| Formula | Space group | Case | Functional | Remark | Work function Φ [eV] | measured |
|---|---|---|---|---|---|---|
| Pd4AuSn | C2/m | (100) surface, 16.7 Å film | HSE06 | - | 4.51 | - |
| γ-CuTi-type TiAg | - | (101)-oriented surface, 5.4 Å thick film | PBEsol | - | 4.03 | - |
| La1 Ru3 Ta2 | P4/mmm | (110)-oriented surface, 6.6 Å thick film | HSEsol+SOC | - | 3.91 | - |
| Al3 Co2 Rh1 | P4/mmm | (110)-oriented surface, 8.2 Å thick film | BEEF-vdW | doubtful | 5.04 | - |
| Pd6 Sb3 Y2 | P-62m | (10-10)-oriented surface, 13.1 Å thick film | HSE06 | doubtful: the cells may differ in a second way, such as a distortion that only some of them made, so their differences needn't come from the stated change | 4.05 | - |
| Co1 Ga1 Pt1 Ti1 | - | slab cut parallel to the (100) plane, ~10 Å thick | r2SCAN | - | 4.37 | - |
| Ni1 Si2 Ta2 | C2/m | (001)-oriented surface, 8.0 Å thick film | PBEsol | - | 4.19 | - |
| Pt1 Rh1 W1 | I4mm | (100)-oriented surface, 5.5 Å thick film | r2SCAN | - | 4.61 | - |
| Sc3SiSe2 | C2/c | (010) surface, 5.7 Å film | LDA | - | 4.11 | - |
| β-MoGe2 | I4/mmm | (100) surface, 4.9 Å film | r2SCAN | - | 4.78 | - |
| In2 La1 Pd4 | - | slab cut parallel to the (101) plane, approximately 9 Å thick, indexed in the ordered unit cell, with Ga on the outermost In sites | HSE06 | - | 4.22 | - |
| Ta8 Zn1 | - | slab cut parallel to the (110) plane, ~14 Å thick | LDA | - | 5.04 | - |
| BaGa2Ge2 | P-3m1 | (10-11) surface, 6.7 Å film | EV93 | doubtful | 2.81 | - |
| N1 Ni1 Si1 Y1 | - | slab cut parallel to the (100) plane, approximately 7 Å thick, indexed in the ordered unit cell, with Co on the outermost Ni sites | r2SCAN | - | 3.71 | - |
| Co5Cu2 | Immm | (100) surface, 6.2 Å film | AM05 | - | 4.23 | - |
| Co | P6/mmm | (0001)-oriented surface, 8.0 Å thick film | HISS | doubtful: the cells may be in different spin or electronic states, so their differences needn't come from the stated change | 4.18 | Co (hcp, P63/mmc): work function 5.1 eV ((0001) face, 300 K, photoemission) |
| Ca1 Nb1 Rh2 | P4/mmm | (110)-oriented surface, 8.9 Å thick film | PBEsol | - | 3.65 | - |
| In1 Pd2 Sr1 | P6_3/mmc | (10-10)-oriented surface, 4.0 Å thick film | HISS | - | 2.87 | - |
| Pd4 Ti1 | I4/m | (001)-oriented surface, 7.7 Å thick film | PBEsol | - | 4.81 | - |
| Mg2 Pd1 Y1 | Cmcm | (001)-oriented surface, 4.1 Å thick film | HSE06 | - | 2.83 | - |
| V2MoO6 | P42/mnm | (001) surface, 4.1 Å film | HSEsol | - | 4.26 | - |
| Cr1 N5 Nb2 Ta2 | I4mm | (110)-oriented surface, 4.3 Å thick film | BEEF-vdW | not the ground state | 3.51 | - |
| Hf2TiSe2Te4 | - | Bi substituting for Te (next to 3 Hf) in a sheet, 1 in 12 | r2SCAN | - | 5.12 | - |
| In1 Sc1 Zr1 | - | slab cut parallel to the (100) plane, t ≈ 8 Å, outermost In atoms replaced with Ga | r2SCAN | - | 3.16 | - |
| Al1 Pt1 Ta1 | F-43m | (110)-oriented surface, 14.9 Å thick film | r2SCAN | - | 4.33 | - |
| Nb1 V4 W5 | P4/mmm | (110)-oriented surface, 8.7 Å thick film | vdW-DF2 | - | 4.95 | - |
| Pd8 Rh1 | I4/mmm | (110)-oriented surface, 17.4 Å thick film | PBEsol | - | 5.19 | - |
| Ca1 Pt1 Sn1 | P-62m | (10-10)-oriented surface, 19.1 Å thick film | SG4 | - | 2.95 | - |
| SrMg2PtGe | I4mm | (100) surface, 4.4 Å film | optB88-vdW | - | 2.75 | - |
| Cu4 Pt3 | C2/m | (100)-oriented surface, 10.4 Å thick film | PBEsol | - | 4.93 | - |
| Cu1 In1 Sc1 | P6_3/mmc | (11-20)-oriented surface, 9.0 Å thick film | r²SCAN+SOC | - | 4.34 | - |
| Bi4 Se1 Y5 | I4/m | (100)-oriented surface, 9.7 Å thick film | vdW-DF-cx | doubtful | 3.36 | - |